Simulation summary

## tetragonal Ag2CeSi2 in I4/mmm
RPBE results
net magnetic moment μ: 0.12 Bohr magnetons per atom

## KTiSSe in Pmm2
PBE results
net magnetic moment μ: 0.25 Bohr magnetons per atom

## rhombohedral Cu2SbFe3O8 in R-3m
PBE+U results
net magnetic moment μ: 0.00 Bohr magnetons per atom

## MnFe2Ni9 in P4/mmm, +0.75% biaxial strain in the (001) plane
PBEsol results
net magnetic moment μ: 1.21 Bohr magnetons per atom

## rhombohedral FeNi3 in R-3m, +1% axial strain in the [11-20] direction
PBEsol results
net magnetic moment μ: 1.07 Bohr magnetons per atom
measured: unstrained FeNi3 (Cu3Au type, Pm-3m): saturation moment per atom = 1.2 μB (0 K, ordered state)

## rock-salt chromium monotelluride
PBE results
net magnetic moment μ: 2.00 Bohr magnetons per atom
measured: CrTe (P63/mmc): saturation moment per atom = 1.25 μB

## monoclinic CrMoSi2 in P21, -2.4% (001) biaxial strain, out-of-plane dimension fixed
PBE results
remark: doubtful
net magnetic moment μ: 0.26 Bohr magnetons per atom

## tetragonal Pt2PdMn in P4mm
r2SCAN results
net magnetic moment μ: 1.03 Bohr magnetons per atom

## orthorhombic MnLi2Na2O4 in Cmcm
PBE+U results
net magnetic moment μ: 0.33 Bohr magnetons per atom

## tetragonal Fe5B2Si in I4/mcm, +1.5% uniaxial deformation along [001], cell otherwise fixed
RPBE results
net magnetic moment μ: 1.13 Bohr magnetons per atom
measured: unstrained Fe5B2Si (tetragonal Cr5B3 type, I4/mcm): saturation moment per atom = 1.133 μB (ceramic, 5 K, SQUID magnetometry)

## hexagonal VWSe2Te2 in P-6m2
LDA results
net magnetic moment μ: 0.11 Bohr magnetons per atom

## trigonal ZnCu2SiO4 in P-3m1
RPBE results
remark: doubtful: the run may have ended in a false, metastable or unconverged electronic or spin state
net magnetic moment μ: 0.00 Bohr magnetons per atom

## rhombohedral Ga2Co3Fe3 in R-3m
PBE results
remark: not the ground state; doubtful
net magnetic moment μ: 0.25 Bohr magnetons per atom

## Cr5P4I4 in P3m1, +3% biaxial strain in the (0001) plane, other dimensions held
PBEsol results
net magnetic moment μ: 1.00 Bohr magnetons per atom

## TiMo3Co8 in P-4m2, +2% biaxial strain in the (001) plane, other dimensions held
PBEsol results
net magnetic moment μ: 0.37 Bohr magnetons per atom

## MnPbCl2I2, ultrathin sheet, in-plane ε_xx = ε_yy = +2.4%
HSE03 results
net magnetic moment μ: 0.83 Bohr magnetons per atom

## La2CoCuSb4 in P-4m2, +1.5% biaxial strain in the (001) plane
LDA results
remark: doubtful
net magnetic moment μ: 0.04 Bohr magnetons per atom

## hexagonal In2CuGeO6 in P-6m2, -2.4% (0001) biaxial strain
r2SCAN results
net magnetic moment μ: 0.13 Bohr magnetons per atom

## orthorhombic NiPdPtFe in Pmm2
PBE results
net magnetic moment μ: 1.15 Bohr magnetons per atom

## orthorhombic VNbTi2O8 in Immm, -1.6% (010) biaxial strain
PBEsol results
net magnetic moment μ: 0.17 Bohr magnetons per atom

## CrNbN2 in R-3m
r2SCAN results
net magnetic moment μ: 0.47 Bohr magnetons per atom

## rhombohedral AlFe2BiO6 in R3
LDA results
net magnetic moment μ: 0.01 Bohr magnetons per atom

## Ni2CoSn in F-43m
PBE results
remark: not the ground state
net magnetic moment μ: 0.31 Bohr magnetons per atom

## orthorhombic MnCuAs in Pmm2, -0.5% (001) biaxial strain
PBEsol results
net magnetic moment μ: 0.94 Bohr magnetons per atom

## triclinic CoIrSr2O6 in P-1
r2SCAN results
net magnetic moment μ: 0.00 Bohr magnetons per atom

## LaGd3S6 in P3m1
HSEsol results
net magnetic moment μ: 2.10 Bohr magnetons per atom

## orthorhombic TiTaO4 in Cmmm
LDA results
net magnetic moment μ: 0.00 Bohr magnetons per atom

## tetragonal Ru2LaKO6 in I-42m, +0.75% (001) biaxial strain
LAK results
net magnetic moment μ: 0.40 Bohr magnetons per atom

## orthorhombic ordered Na0.5Li0.5MnO2 in Pmm2
PBEsol results
net magnetic moment μ: 1.00 Bohr magnetons per atom

## tetragonal RuZrSr2O6 in I4/m, -1.6% (100) biaxial strain
PBEsol results
net magnetic moment μ: 0.20 Bohr magnetons per atom

## monoclinic ordered MnSe0.5Te0.5 in P2/m, +3% uniaxial deformation along [001], cell otherwise fixed
r2SCAN results
net magnetic moment μ: 0.00 Bohr magnetons per atom

## hexagonal V2STe2 in P-6m2, spin-polarized, FM
TPSS results
net magnetic moment μ: 0.24 Bohr magnetons per atom